Computed values

perovskite-type Sc3InB by rev-vdW-DF2 => mean atomic volume 20.2 A^3/atom; vs experiment: volume = 18.96 Å³/atom (diffraction)
WNi (Pm-3m) by PBEsol => enthalpy of formation 0.32 eV/atom
ordered In0.25Al0.75As (R3m) by PBEsol => lattice parameter a 4.088 Å, lattice constant c 40.09 Å, ρ 4.255 g cm⁻³, average nearest-neighbour interatomic distance 2.475 Å
HfNb2C (P63/mmc) by PET-OMat-S (machine-learned potential) (remark: without LO-TO splitting) => ω_max(Γ) 579 1/cm
Ag3Au (Fm-3m) by SCAN => calculated electronic band gap 0.00 eV
ordered Cs0.5Rb0.5O3Br (R3m) by PBEsol => single-crystal elastic constant C33 22.52 GPa, single-crystal elastic constant C44 10.99 GPa, highest Gamma-point phonon wavenumber of the calculated cell 786.5 1/cm, ΔH_mix relative to RbO3Br (R3m) and CsO3Br (R3m) 3.259 meV per atom, Poisson's ratio (Hill) 0.248, longitudinal wave speed cL in a polycrystal 2.796 km/s
3R-copper gallium oxide by PET-OMat-S+D3(BJ) (machine-learned potential) => average lattice thermal conductivity at 300 K 22.36 W/m·K, lattice thermal conductivity perpendicular to the c axis at 300 K 16.44 W/m·K, c-axis component of the lattice thermal conductivity tensor at 300 K 34.20 W/m·K, mean κ_lat of the monoisotopic crystal at T = 300 K 22.70 W/m·K
HfZrBSi (P4/mmm), in the unit cell of HfZrCSi by r2SCAN => electron-phonon resistivity at 300 K 9.9 micro-ohm cm